crystal, symmetry, case, functional, remark, result, measured
AlLa3O6, "Cmc21, #36", -, r2SCAN meta-GGA, -, "rms displacement at 298 K (La, a) 0.073 Å; rms displacement at 298 K (La, b) 0.075 Å; rms displacement at 298 K (La, c) 0.071 Å; rms displacement at 298 K (Al, a) 0.077 Å; rms displacement at 298 K (Al, b) 0.071 Å; rms displacement at 298 K (Al, c) 0.063 Å", -
gamma-Si3N4, Fd-3m, at 300 K, r2SCAN meta-GGA, -, lattice thermal conductivity 120 W/(m K); isotopically pure lattice thermal conductivity 120 W/(m K); lattice thermal conductivity in 100 nm grains 41 W/(m K); lattice thermal diffusivity 45 mm²/s; isochoric heat capacity 2.64 MJ/(m³ K); heat capacity weighted anharmonic linewidth percent of frequency 0.30, "Si3N4 (P63/m): thermal conductivity = 30 W/(m K) (ceramic, hot-pressed with sintering aids)"
SrIn2SnO6, R-3, at 600 K, r2SCAN meta-GGA, -, frequency below which heat is carried (50%) 61 cm-1; frequency below which heat is carried (90%) 168 cm-1, -
ZnMn3Cr8S16, R3m, -, r2SCAN meta-GGA, -, "rms displacement at 298 K (Zn, c) 0.091 Å; rms displacement at 298 K (Zn, perpendicular to c) 0.090 Å; rms displacement at 298 K (Mn, c) 0.088 Å; rms displacement at 298 K (Mn, perpendicular to c) 0.088 Å; rms displacement at 298 K (Cr, c) 0.075 Å; rms displacement at 298 K (Cr, perpendicular to c) 0.075 Å", -
BiGdO3, "R-3, #148", at 300 K, r2SCAN meta-GGA, -, lattice thermal conductivity (a) 3.4 W/(m K); lattice thermal conductivity (b) 3.4 W/(m K); lattice thermal conductivity (c) 2.9 W/(m K), -
Sb2Se2S, "R-3m, #166", holes in the valence band, r²SCAN with spin–orbit coupling, "The undoped crystal's own electrons and holes change the coefficient by 10 μV/K or more up to 10¹⁸ per cm³ at 300 K, up to 10¹⁹ at 600 K and up to 10¹⁹ at 900 K, and the second set's often at heavier doping and lower temperature too. Those values hang on the gap, and on giving electrons and holes the same relaxation time. r2SCAN usually makes a gap too narrow. HSE06 gives these bands a gap of 0.18 eV", Seebeck coefficient at 300 K (doping 1e+18 per cm³) 160 μV/K; Seebeck coefficient at 300 K (doping 1e+19 per cm³) 115 μV/K; Seebeck coefficient at 300 K (doping 1e+20 per cm³) 110 μV/K; Seebeck coefficient at 300 K (doping 1e+21 per cm³) 43 μV/K, -
Cr3C2, Pnma, -, r2SCAN meta-GGA, -, mean phonon frequency (Cr) 276 cm-1; mean phonon frequency (C) 534 cm-1, -
VBiSrO5, "P-1, #2", at 600 K, r2SCAN meta-GGA, -, lattice thermal conductivity (a) 1.5 W/(m K); lattice thermal conductivity (b) 1.3 W/(m K); lattice thermal conductivity (c) 1.6 W/(m K), -
YLaO3, "C2, #5", -, r2SCAN meta-GGA, signs depend on the cell's orientation, piezoelectric stress coefficient (e34) -0.02 C/m²; piezoelectric stress coefficient (e36) -0.02 C/m², -
ZnGeTeO6, "P312, #149", at 600 K, r2SCAN meta-GGA, -, median free path (heat carriers) 8.9 nm; median speed (heat carriers) 3.3 km/s; median lifetime (heat carriers) 2.9 ps, -
Ti2ZrPb3O9, "Pmm2, #25", -, r2SCAN meta-GGA, -, spontaneous polarisation 100 μC/cm²; switching barrier upper bound 43.8 meV/atom; polar well depth upper bound 43.8 meV/atom; ideal switching field upper bound 7.9 MV/cm; non-polar reference's energy above the crystal 43.8 meV/atom, -
InAlP2, P-4m2, holes, r²SCAN with spin–orbit coupling, -, Seebeck coefficient at 600 K (doping 1e+18 per cm³) 607 μV/K; Seebeck coefficient at 600 K (doping 1e+19 per cm³) 410 μV/K; Seebeck coefficient at 600 K (doping 1e+20 per cm³) 226 μV/K; Seebeck coefficient at 600 K (doping 1e+21 per cm³) 100 μV/K, -
FeBa2As2O6, "C2/m, #12", at 300 K, r²SCAN+U, -, lattice thermal conductivity 1.7 W/(m K); isotopically pure lattice thermal conductivity 1.7 W/(m K); lattice thermal conductivity in 100 nm grains 1.4 W/(m K); lattice thermal diffusivity 0.92 mm²/s; isochoric heat capacity 1.90 MJ/(m³ K); heat capacity weighted anharmonic linewidth percent of frequency 5.6, -
ZnInMoF6, P312, at 300 K, r²SCAN+U, -, median speed (heat carriers along the worst direction) 0.92 km/s; median lifetime (heat carriers along the worst direction) 3.2 ps, -
Sr2NaIO6, "P21/c, #14", -, r2SCAN meta-GGA, without LO-TO splitting, highest zone-center phonon 720 cm⁻¹, "highest zone-centre phonon = 722 cm⁻¹ (powder, Raman)"
OsBaF6, "R-3, #148", -, r2SCAN meta-GGA, has imaginary modes, most imaginary phonon frequency -401 cm-1; highest phonon frequency 627 cm-1, -